We ran GGA-PBEsol on the cubic ILi (001) surface (8.9 Å film) and found that its mean distance to the nearest neighbour is 2.887 Å, its distance between the film's outermost nuclei is 6.048 Å and its shortest distance between two atoms is 2.811 Å. We ran GGA-PBEsol on the (001) surface of In [I4/mmm] (8.6 Å film) and found that its surface energy is 0.55 J/m2. Experiment gives In (I4/mmm) a mean surface energy of 0.674 J/m² (high temperature, near melting point). When CoMn$_{2}$Ni [No. 47] is calculated with r2SCAN meta-GGA, the density of states within about 0.4 eV of the Fermi level is 1.385 states/eV per atom. We ran DFT-LDA on the ordered PdGe$_{0.5}$Si$_{0.5}$ (001) surface [No. 11] (12.6 Å film) (remark: doubtful: it includes the strain energy of another functional's geometry) and found that its surface energy is 1.49 J/m2. When the (100) surface of Cd3F2Br4 [I4/mmm] (8.1 Å film) is calculated with GGA-PBE, the mean distance to the nearest neighbour is 2.458 Å, the distance between the film's outermost nuclei is 8.372 Å and the shortest distance between two atoms is 2.130 Å. When the AlGa$_{2}$P$_{3}$ (11$\bar{2}$0) surface [No. 156] (5.8 Å film) is calculated with GGA-PBE, the mean distance to the nearest neighbour is 2.358 Å, the distance between the film's outermost nuclei is 4.313 Å and the shortest distance between two atoms is 2.337 Å. We ran GGA-PBEsol on the HfP (001) surface [No. 225] (10.5 Å film) and found that its density of states within about 0.2 eV of the Fermi level is 0.582 states/eV per atom. When GaTe$_{2}$Tl [No. 140] is calculated with WC, the volume is 29.3 Å³/atom. As measured, it has a volume of 30.48 Å³/atom (diffraction). When a neutral germanium-on-silicon antisite defect (Ge$_\text{Si}$) (next to 3 Ge and 1 Si) in ordered Si$_{0.5}$Ge$_{0.5}$ [No. 8] (36-atom cell) is calculated with GGA-PBEsol, the calculated widest gap near the Fermi level is 0.396 eV and the calculated gap between filled and empty levels is 0.396 eV. As measured, Si0.5Ge0.5 (alloy, amorphous) has an optical gap of 1.45 eV (film, hydrogenated a-Si,Ge:H, about 50 at.% Ge, glow discharge, Tauc plot). We ran GGA-PBEsol on C substituting for B (site 2 of 3) in hP12-WB2 [P63/mmc] (3.12% C) and found that its density of states within about 0.4 eV of the Fermi level is 0.294 states/eV per atom. When a film with its surfaces parallel to the (101) planes of CuO (about 8 Å thick) is calculated with GGA-PBEsol, the lattice constant a is 2.898 Å, the lattice constant b is 5.867 Å, the mean distance to the nearest neighbour is 1.855 Å and the height between the outermost atoms is 6.053 Å. We ran GGA-PBE on the L12 Ni$_{3}$Si (111) surface (10.1 Å film) and found that its work function is 4.96 eV.